Computed values

DFT (r2SCAN) predicts that orthorhombic W3O8 [Cmmm] has a compression modulus of 293 GPa.
DFT (r2SCAN) predicts that hexagonal delafossite CuScO2 has a compression modulus of 150 GPa.
r2SCAN+rVV10 gives tetragonal ZnInAsSe [P-4m2] a compression modulus of 61 GPa.
DFT (r2SCAN) gives orthorhombic K2SrF4 [Pbam] a compression modulus of 34 GPa.
Measurements on CdSnO3 (phase not stated) find a bulk modulus of 185 GPa. DFT (r2SCAN) predicts that rhombohedral CdSnO3 has a compression modulus of 152 GPa.
DFT (r2SCAN) gives orthorhombic Ti3SnO8 [Cmmm] a compression modulus of 228 GPa.
r2SCAN+rVV10 gives monoclinic MgZn2Se3 [Cc] a compression modulus of 61 GPa.
Experiment gives HgS (cinnabar, P3121) a bulk modulus of 19.4 GPa (diamond-anvil powder XRD). r2SCAN+rVV10 gives β-HgS [F-43m] a compression modulus of 62 GPa.
In the lab, YSb (Fm-3m) shows a bulk modulus of 58 GPa (synchrotron powder X-ray diffraction under pressure). DFT (r2SCAN) gives rock-salt YSb a compression modulus of 64 GPa.
r2SCAN+U predicts that double perovskite Sr2CoTeO6 has a compression modulus of 139 GPa.
DFT (r2SCAN) gives tetragonal RbNaO [P4/nmm] a compression modulus of 40 GPa.
DFT (r2SCAN) predicts that V2Ru3In [P4/mmm] has a compression modulus of 210 GPa.
r2SCAN+rVV10 gives tetragonal Cd4TeSeS2 [I-42m] a compression modulus of 55 GPa.
r2SCAN+U predicts that monoclinic K3FeO3 [C2/m] has a compression modulus of 43 GPa.
r2SCAN+rVV10 gives triclinic Rb2Sb4S7 [P-1] a compression modulus of 18 GPa.
DFT (r2SCAN) gives orthorhombic ZrIrAs [Pnma] a compression modulus of 207 GPa.
r2SCAN+rVV10 predicts that rhombohedral Mg4TeSe3 [R3m] has a compression modulus of 47 GPa.
DFT (r2SCAN) predicts that Cs3OCl [Pnma] has a compression modulus of 16 GPa.
r2SCAN+rVV10 gives Sr5P2O2 [P4/mmm] a compression modulus of 57 GPa.
DFT (r2SCAN) predicts that tetragonal ZnBeGe2N4 [I-4] has a compression modulus of 197 GPa.
r2SCAN+rVV10 gives rhombohedral LiYS2 [R-3m] a compression modulus of 54 GPa.
r2SCAN+rVV10 predicts that alpha-SeO2 has a compression modulus of 32 GPa.
As measured, HgSe (zincblende, F-43m) has a bulk modulus of 50 GPa. DFT (PBEsol) gives wurtzite HgSe a compression modulus of 51 GPa.
DFT (r2SCAN) predicts that hexagonal AlTi2V2N3 [P63/mmc] (non-spin-polarized) has a compression modulus of 230 GPa.